According to r2SCAN, rock-salt HfC (space group Fm-3m) has a density of states N(E) averaged over approximately EF ± 0.4 eV of 0.128 states/eV per atom, a polarization-averaged intraband plasma energy of 3.672 eV and a bulk resistivity × MFP, directional mean of 27.96 10⁻¹⁶ Ω m².

According to SCAN, fcc Pt has a density of states N(E) averaged over approximately EF ± 0.4 eV of 1.407 states/eV per atom.

At the PBE level, Al5Mg3 (space group Amm2) shows a density of states N(E) averaged over approximately EF ± 0.4 eV of 0.411 states/eV per atom and a mixing enthalpy (reference states: Mg and Al, both in space group P63/mmc) of 3.202 meV/atom.

According to PBEsol, NbW (space group P4/nmm) (4 + 4 superlattice) has a density of states N(E) averaged over approximately EF ± 0.4 eV of 0.647 states/eV per atom.

According to PBEsol, B2 AlRu (space group Pm-3m) has a density of states N(E) averaged over approximately EF ± 0.4 eV of 0.729 states/eV per atom, a polarization-averaged intraband plasma energy of 7.858 eV and a bulk resistivity × MFP, directional mean of 5.536 10⁻¹⁶ Ω m².

According to MS2, Sc3ZrN4 (space group Pm-3m) (remark: doubtful) has a density of states N(E) averaged over approximately EF ± 0.4 eV of 0.136 states/eV per atom.

At the r2SCAN level, body-centered cubic W shows a density of states N(E) averaged over approximately EF ± 0.4 eV of 0.424 states/eV per atom.

At the PBEsol level, Sr (space group Im-3m) shows a density of states N(E) averaged over approximately EF ± 0.4 eV of 1.279 states/eV per atom, a G_VRH of 7.19 GPa, a VRH-averaged elastic modulus E of 18.21 GPa, a C11 of 15.58 GPa, a C12 of 11.68 GPa and a C44 of 15.82 GPa. In the lab, Sr (Fm-3m) shows a Young's modulus of 15.7 GPa. In the lab, Sr (fcc, Fm-3m) shows a shear modulus of 6.08 GPa (298 K, annealed).

At the PBEsol level, NiSc (space group Pm-3m) shows a density of states N(E) averaged over approximately EF ± 0.4 eV of 0.689 states/eV per atom, a G_VRH of 50.76 GPa, a VRH-averaged elastic modulus E of 133.4 GPa, a C11 of 184.4 GPa, a C12 of 87.00 GPa and a C44 of 52.20 GPa.

According to PBE, TaTiAl2 (space group P4/mmm) (2 + 2 superlattice) has a density of states N(E) averaged over approximately EF ± 0.4 eV of 0.644 states/eV per atom.

According to PBE, AlB2-type ZrB2 (space group P6/mmm) has a density of states N(E) averaged over approximately EF ± 0.4 eV of 0.102 states/eV per atom.

At the PBEsol level, Au (space group Im-3m) (remark: doubtful) shows a density of states N(E) averaged over approximately EF ± 0.4 eV of 0.276 states/eV per atom.

At the PBEsol level, ScOs2 (space group P63/mmc) shows a density of states N(E) averaged over approximately EF ± 0.4 eV of 0.894 states/eV per atom, a G_VRH of 68.53 GPa, a VRH-averaged elastic modulus E of 188.9 GPa, a C11 of 359.6 GPa, a C12 of 212.0 GPa and a C13 of 216.0 GPa.

At the r2SCAN level, Li2AlZn (space group F-43m) (1 + 1 superlattice) shows a density of states N(E) averaged over approximately EF ± 0.4 eV of 0.227 states/eV per atom, a G_VRH of 41.94 GPa, a VRH-averaged elastic modulus E of 98.00 GPa, a highest phonon frequency at q = 0 for the cell used in the calculation of 406.4 1/cm, a polarization-averaged intraband plasma energy of 7.250 eV and a bulk resistivity × MFP, directional mean of 10.67 10⁻¹⁶ Ω m².

At the r2SCAN level, A15 PbNb3 (remark: doubtful) shows a density of states N(E) averaged over approximately EF ± 0.4 eV of 0.969 states/eV per atom.

According to PBEsol, Ni2ScSi2 (space group Fmmm) has a density of states N(E) averaged over approximately EF ± 0.4 eV of 0.650 states/eV per atom, a G_VRH of 62.81 GPa, a VRH-averaged elastic modulus E of 166.1 GPa, a Poisson's ratio (Hill) of 0.322, a longitudinal sound velocity vl (polycrystalline) of 6.684 km/s and a polycrystalline shear wave velocity of 3.425 km/s.

At the PBE level, rock-salt TaC (space group Fm-3m) shows a density of states N(E) averaged over approximately EF ± 0.4 eV of 0.319 states/eV per atom, a polarization-averaged intraband plasma energy of 8.152 eV and a bulk resistivity × MFP, directional mean of 7.075 10⁻¹⁶ Ω m². Experiment gives it a plasma energy of 7.9 eV (fit to optical phase data).

At the PBE level, β-tin Si (space group I41/amd) shows a density of states N(E) averaged over approximately EF ± 0.4 eV of 0.380 states/eV per atom.

According to PBE, L12 AlCu3 (space group Pm-3m) has a density of states N(E) averaged over approximately EF ± 0.4 eV of 0.305 states/eV per atom and a mixing enthalpy (reference states: Cu and Al, both in space group Fm-3m) of -181.6 meV/atom.

At the LAK level, L12 Pt3Ag shows a density of states N(E) averaged over approximately EF ± 0.4 eV of 0.860 states/eV per atom.

According to PBEsol, cubic ZrN has a density of states N(E) averaged over approximately EF ± 0.4 eV of 0.322 states/eV per atom, a G_VRH of 160.5 GPa, a VRH-averaged elastic modulus E of 402.0 GPa, a C11 of 593.9 GPa, a C12 of 108.5 GPa and a C44 of 121.0 GPa. Experimentally, it has a shear modulus of 159 GPa (NaCl type), a Young's modulus of 510 GPa (fcc), a C11 of 471 GPa (295 K, neutron scattering), a C12 of 88 GPa (rock salt) and a C44 of 138 GPa (295 K, neutron scattering).

According to AM05, Ti (space group Fm-3m) has a density of states N(E) averaged over approximately EF ± 0.4 eV of 1.633 states/eV per atom, a polarization-averaged intraband plasma energy of 5.954 eV and a bulk resistivity × MFP, directional mean of 5.354 10⁻¹⁶ Ω m². As measured, Ti (P63/mmc) has a plasma energy of 2.52 eV (Drude fit by eye to infrared optical constants).

At the PBE level, GaAlAu (space group F-43m) (periodic 1/1 multilayer) shows a density of states N(E) averaged over approximately EF ± 0.4 eV of 0.279 states/eV per atom.

According to r²SCAN+D4, Ba (space group Im-3m) has a density of states N(E) averaged over approximately EF ± 0.4 eV of 1.300 states/eV per atom.

According to PBE, In2Ca (space group P6_3/mmc) has a density of states N(E) averaged over approximately EF ± 0.4 eV of 0.208 states/eV per atom.

According to PBEsol, ScYB4 (space group Pmmm) has a density of states N(E) averaged over approximately EF ± 0.4 eV of 0.321 states/eV per atom, a G_VRH of 173.9 GPa, a VRH-averaged elastic modulus E of 396.7 GPa, a highest phonon frequency at q = 0 for the cell used in the calculation of 773.6 1/cm, an energy of mixing ΔE_mix (reference states: YB2 and ScB2, both in space group P6/mmm) of 27.55 meV/atom and a Poisson's ratio (Hill) of 0.141.

According to PBE, Zr2CN (space group P4/mmm) has a density of states N(E) averaged over approximately EF ± 0.4 eV of 0.252 states/eV per atom.

At the LDA level, Pb3YS4 (space group Pm-3m) (remark: doubtful) shows a density of states N(E) averaged over approximately EF ± 0.4 eV of 0.385 states/eV per atom.

At the PBEsol level, gamma-MoC (space group P-6m2) shows a density of states N(E) averaged over approximately EF ± 0.4 eV of 0.224 states/eV per atom, a polarization-averaged intraband plasma energy of 4.293 eV, an intraband plasma frequency ωp (E ∥ ab) of 4.447 eV, an intraband plasma frequency ωp (E ∥ c) of 3.967 eV, a bulk resistivity × MFP, directional mean of 16.09 10⁻¹⁶ Ω m² and a basal-plane ρλ of 15.16 10⁻¹⁶ Ω m².